Mean speed of sound: calculated and measured

hcp Zn
- calculated, r2SCAN: 2.69 km/s
- measured: 2.708 km/s (Debye average of CRC Handbook measured speeds)

rock-salt PbSe
- calculated, r2SCAN: 2.05 km/s
- calculated, r²SCAN+rVV10: 2.15 km/s
- measured: 1.805 km/s (polycrystal, 295 K, ultrasonic pulse-echo)
- measured: 1.963 km/s

chalcopyrite CuGaTe2 (I-42d)
- calculated, r²SCAN+rVV10: 2.4 km/s
- calculated, r2SCAN: 2.41 km/s
- calculated, HSE06+D3: 2.387 km/s
- measured: 2.364 km/s (polycrystal, 295 K, ultrasonic pulse-echo)
- measured: 2.312 km/s (Debye average of the speeds of sound)

sillimanite (Al2SiO5)
- calculated, r2SCAN: 5.95 km/s
- measured: 5.927 km/s (measured elastic constants)

SrDy2Al2O7 (I4/mmm)
- calculated, r2SCAN: 4.52 km/s
- measured: 4.547 km/s (polycrystal, 96.2% dense, ultrasonic)

zircon-type LuPO4 (I41/amd)
- calculated, r2SCAN: 3.8 km/s
- measured: 3.748 km/s (single crystal, Hill average of earlier measured single-crystal elastic constants)

BiCuOSe (P4/nmm)
- calculated, r2SCAN: 2.18 km/s
- measured: 2.107 km/s (polycrystal, 295 K, Debye average of ultrasonic speeds)

pyrochlore La2Zr2O7
- calculated, r2SCAN: 4.29 km/s
- measured: 4.126 km/s (polycrystal, 98.75% dense, ultrasonic reflection)